Computed values

α-Ti, -0.8% equibiaxial strain in (0001) | PBEsol | lattice constant a: 2.879 Å | lattice constant c: 4.617 Å | density: 4.798 g/cm³ | mean distance to the nearest neighbour: 2.845 Å | shortest distance from Ti to its first shell of neighbours: 2.845 Å | longest distance from Ti to its first shell of neighbours: 2.879 Å; vs observed: unstrained Ti (α, hcp, P63/mmc): a = 2.95, c = 4.683 Å (commercially pure); unstrained Ti (α, hexagonal, P63/mmc): density = 4.5 g/cm³
Ti3Al [P63/mmc], at 4.5 GPa | PBEsol | lattice constant a: 5.614 Å | lattice constant c: 4.556 Å | density: 4.555 g/cm³ | mean distance to the nearest neighbour: 2.758 Å | shortest distance from Ti to its first shell of neighbours: 2.752 Å | longest distance from Ti to its first shell of neighbours: 2.863 Å; vs observed: Ti3Al (P63/mmc) at ambient pressure: a = 5.775, c = 4.655 Å, density = 4.2 g/cm³
fcc Pd, P = 8 GPa | PBEsol | lattice constant a: 3.829 Å | density: 12.59 g/cm³ | mean distance to the nearest neighbour: 2.708 Å | shortest distance from Pd to its first shell of neighbours: 2.708 Å | longest distance from Pd to its first shell of neighbours: 2.708 Å | change in volume: -3.493 %; vs observed: Pd (Fm-3m) at ambient pressure: density = 12 g/cm³ (at STP); Pd (fcc, Fm-3m) at ambient pressure: a = 3.89 Å (298 K)
α-Ta2C, -1.2% equibiaxial strain in (0001) | PBEsol | lattice constant a: 3.058 Å | lattice constant c: 4.957 Å | density: 15.47 g/cm³ | mean distance to the nearest neighbour: 2.167 Å | shortest distance from C to its first shell of neighbours: 2.167 Å | longest distance from C to its first shell of neighbours: 2.167 Å; vs observed: unstrained Ta2C (Mo2C type, pseudohexagonal, P-3m1): a = 3.104, c = 4.941 Å; unstrained Ta2C (P-3m1): density = 15.04 g/cm³ (X-ray)
CsCl-type NiBe | PBEsol | lattice constant a: 2.584 Å | density: 6.519 g/cm³ | mean distance to the nearest neighbour: 2.237 Å; vs observed: a = 2.608 Å (CsCl type (B2)), density = 6.252 g/cm³ (X-ray density)
AuLaGe [P6_3mc], P = 2 GPa | r2SCAN | lattice constant a: 4.471 Å | lattice constant c: 8.098 Å | density: 9.679 g/cm³ | mean distance to the nearest neighbour: 2.787 Å | shortest distance from Ge to its first shell of neighbours: 2.597 Å | longest distance from Ge to its first shell of neighbours: 2.597 Å; vs observed: AuLaGe (P63mc) at ambient pressure: a = 4.462, c = 8.161 Å (diffraction)
full-Heusler AlFe2V | PBEsol | lattice constant a: 5.640 Å | density: 7.022 g/cm³ | mean distance to the nearest neighbour: 2.442 Å; vs observed: a = 5.761 Å
AlB2-type TiB2 | PBEsol | lattice constant a: 3.019 Å | lattice constant c: 3.186 Å | density: 4.589 g/cm³ | mean distance to the nearest neighbour: 1.949 Å; vs observed: a = 3.028, c = 3.228 Å, density = 4.5 g/cm³ (whisker)
B2 ZnAu, P = 20 GPa | PBEsol | lattice constant a: 3.020 Å | density: 15.81 g/cm³ | mean distance to the nearest neighbour: 2.616 Å | shortest distance from Au to its first shell of neighbours: 2.616 Å | longest distance from Au to its first shell of neighbours: 2.616 Å | change in volume: -10.01 %; vs observed: ZnAu (B2 (CsCl type), Pm-3m) at ambient pressure: a = 3.146 Å
diamond-cubic Ge [Fd-3m], at 6 GPa | PBEsol | lattice constant a: 5.534 Å | density: 5.694 g/cm³ | mean distance to the nearest neighbour: 2.396 Å | shortest distance from Ge to its first shell of neighbours: 2.396 Å | longest distance from Ge to its first shell of neighbours: 2.396 Å | change in volume: -7.167 %; vs observed: Ge (Fd-3m): a = 5.657 Å (single crystal, p-type, net acceptors 3e16 cm-3); Ge (diamond, Fd-3m) at ambient pressure: density = 5.32 g/cm³ (298 K)
ordered Ge0.75Si0.25 [P3m1], -3% equibiaxial strain in (0001) | r2SCAN | lattice constant a: 3.830 Å | lattice constant c: 6.578 Å | density: 4.888 g/cm³ | mean distance to the nearest neighbour: 2.374 Å | shortest distance from Ge to its first shell of neighbours: 2.361 Å | longest distance from Ge to its first shell of neighbours: 2.452 Å
B2 BePd [Pm-3m] | PBEsol | lattice constant a: 2.798 Å | density: 8.755 g/cm³ | mean distance to the nearest neighbour: 2.423 Å; vs observed: a = 2.82 Å (cP2), density = 8.54 g/cm³ (X-ray density)
defect chalcopyrite CdAl2Se4 [I-4] | PBEsol | lattice constant a: 5.743 Å | lattice constant c: 10.74 Å | density: 4.522 g/cm³ | mean distance to the nearest neighbour: 2.440 Å; vs observed: a = 5.735 Å (tetragonal, chalcopyrite type), density = 4.54 g/cm³ (tetragonal, chalcopyrite type, calculated from X-ray cell)
Li2O [Fm-3m], +2.4% biaxial strain in the (111) plane | PBEsol | lattice constant a: 4.640 Å | density: 1.988 g/cm³ | mean distance to the nearest neighbour: 1.963 Å | shortest distance from O to its first shell of neighbours: 1.963 Å | longest distance from O to its first shell of neighbours: 2.024 Å | strain normal to the (111) plane: -1.268 %; vs observed: unstrained Li2O (Fm-3m): density = 2010 kg/m³ (298 K, theoretical density); unstrained Li2O (cF12, Fm-3m): a = 4.63 Å
delta-WC, +2% equibiaxial strain in (0001) | PBEsol | lattice constant a: 2.956 Å | lattice constant c: 2.808 Å | density: 15.30 g/cm³ | mean distance to the nearest neighbour: 2.210 Å | shortest distance from C to its first shell of neighbours: 2.210 Å | longest distance from C to its first shell of neighbours: 2.210 Å; vs observed: unstrained WC (P-6m2): a = 2.906, c = 2.837 Å (X-ray diffraction); unstrained WC (simple hexagonal, P-6m2): density = 15.7 g/cm³
gamma-MoC [P-6m2], P = 10 GPa | PBEsol | lattice constant a: 2.864 Å | lattice constant c: 2.787 Å | density: 9.056 g/cm³ | mean distance to the nearest neighbour: 2.162 Å | shortest distance from C to its first shell of neighbours: 2.162 Å | longest distance from C to its first shell of neighbours: 2.162 Å; vs observed: MoC (WC type, P-6m2) at ambient pressure: a = 2.898, c = 2.809 Å (298 K); MoC (γ, hexagonal, P-6m2) at ambient pressure: density = 8.65 g/cm³
rock-salt NaCl [Fm-3m], at 8 GPa | PBEsol | lattice constant a: 5.248 Å | density: 2.686 g/cm³ | mean distance to the nearest neighbour: 2.624 Å | shortest distance from Na to its first shell of neighbours: 2.624 Å | longest distance from Na to its first shell of neighbours: 2.624 Å | change in volume: -17.64 %; vs observed: NaCl (cubic, Fm-3m) at ambient pressure: a = 5.64 Å; NaCl (halite, Fm-3m) at ambient pressure: density = 2.17 g/cm³ (from specific gravity)
CuY [Pm-3m] | PBEsol | lattice constant a: 3.428 Å | density: 6.287 g/cm³ | mean distance to the nearest neighbour: 2.968 Å; vs observed: a = 3.476 Å (CsCl type, 298 K)
L12 Al3Sc [Pm-3m], P = 2.5 GPa | PBEsol | lattice constant a: 4.037 Å | density: 3.178 g/cm³ | mean distance to the nearest neighbour: 2.854 Å | shortest distance from Sc to its first shell of neighbours: 2.854 Å | longest distance from Sc to its first shell of neighbours: 2.854 Å | change in volume: -2.565 %; vs observed: Al3Sc (cubic, Pm-3m) at ambient pressure: a = 4.104 Å; Al3Sc (Pm-3m) at ambient pressure: density = 3.032 g/cm³ (X-ray density)
B2 AlRu [Pm-3m] | PBEsol | lattice constant a: 2.976 Å | density: 8.066 g/cm³ | mean distance to the nearest neighbour: 2.577 Å | mean distance from Ru to its 8 nearest neighbours: 2.577 Å; vs observed: a = 2.992 Å (diffraction), density = 7.95 g/cm³ (B2)
B11 CuTi | PBEsol | lattice constant a: 3.078 Å | lattice constant c: 5.834 Å | density: 6.694 g/cm³ | mean distance to the nearest neighbour: 2.565 Å; vs observed: a = 3.12, c = 5.9 Å (γ, B11); CuTi (amorphous): density = 6.25 g/cm³
BN [Fmm2], +1% equibiaxial strain in (010) | rev-vdW-DF2 | lattice constant a: 2.539 Å | lattice constant b: 6.602 Å | lattice constant c: 4.391 Å | density: 2.239 g/cm³ | mean distance to the nearest neighbour: 1.465 Å | shortest distance from N to its first shell of neighbours: 1.465 Å; vs observed: unstrained BN (amorphous): density = 2.28 g/cm³ (296 K)
Ga3P2As [P3m1] | PBEsol | lattice constant a: 3.897 Å | lattice constant c: 9.551 Å | density: 4.575 g/cm³ | mean distance to the nearest neighbour: 2.368 Å
ordered Ga0.5Al0.5N [R3m] | PBEsol | lattice constant a: 3.138 Å | lattice constant c: 30.74 Å | density: 4.740 g/cm³ | mean distance to the nearest neighbour: 1.910 Å